DFT results

formula	symmetry	system	theory	remark	result	lab value
La1 Pt1 Sb1	P3m1	-	PET-MAD-S 1.6 (machine-learned potential)	doubtful; without LO-TO splitting	highest zone-center phonon frequency 184 cm-1	-
Zn5S2SeTe2	Cm	+1% biaxial strain in the (001) plane	r2SCAN+rVV10	-	volume 23.4 Å³/atom	-
ScGaCO	R-3m	-	SevenNet-l3i5+D3(BJ) (machine-learned potential)	-	lowest optical phonon at the zone centre (negative if imaginary) 107.1 cm⁻¹	-
2H delafossite silver aluminate	-	+1.5% biaxial strain in the (11-20) plane, other dimensions held	GGA-PBEsol	-	calculated smallest direct gap 2.331 eV	-
In3Ga5As8	R3m	-	HSE	-	calculated smallest direct gap 0.588 eV	-
Al3 As1 Ga1 Sb3	R3m	+3% uniaxial strain along [1-100]	HSE	-	calculated smallest direct gap 0.642 eV	-
In7 Sn2	P-31m	-	PBEsol+SOC	-	density of states within about 0.4 eV of the Fermi level 0.456 states/eV per atom	-
Ra2ZrTiO6	Fm-3m	-	GGA-PBEsol	doubtful	hole mass (harmonic mean over directions) 1.290 m_e	-
Ba2NiCuAs2	P-6m2	on the lattice of Ba2NiAuAs2	r²SCAN	-	mean distance to the nearest neighbour 2.821 Å; mean distance from the Cu site to its 3 nearest neighbours 2.519 Å	-
strontium disulfide	Immm	on the lattice of BaS2	r²SCAN	without LO-TO splitting	highest zone-center phonon frequency 468 cm-1	SrS2 (C2/c): highest zone-centre phonon = 474 cm⁻¹ (nanostructure, Raman)
Ni2 O7 P1 Ta1	Cm	-	PBEsol+DMFT	not the ground state	largest lasting moment of a d shell in the paramagnet 1.900 μB; largest instantaneous moment of a d shell 1.928 μB	-
Ba2AuTlO4	P4/mmm	-	r²SCAN	-	reflectance at 589 nm 16.37 %; refractive index at 589 nm 2.356; extinction coefficient at 589 nm 0.072; refractive index at 193 nm 1.752; extinction coefficient at 193 nm 0.964	-
Ge1 N4 Sn1 Zn2	Pc	-	r²SCAN	-	hole mass (harmonic mean over directions) 0.429 m_e; highest zone-centre vibration of the computed cell 731.6 cm⁻¹; energy of mixing from ZnGeN2 and ZnSnN2 in the Pna21 structure 4.615 meV/atom	-
MgHg4SSe4	R3m	-	PET-OMAD-S (machine-learned potential)	-	volume 27.5 Å³/atom	-
Al1 Ga1 O2 S2 Zn1	C2	-1% biaxial strain in the (001) plane	GGA-PBEsol	-	energy relative to the unstrained cell 1.746 meV/atom; mean in-plane stress, positive in tension -1.741 GPa	-
Cs2BiOF5	I4mm	-	LDA	-	formation energy -2.22 eV/atom	-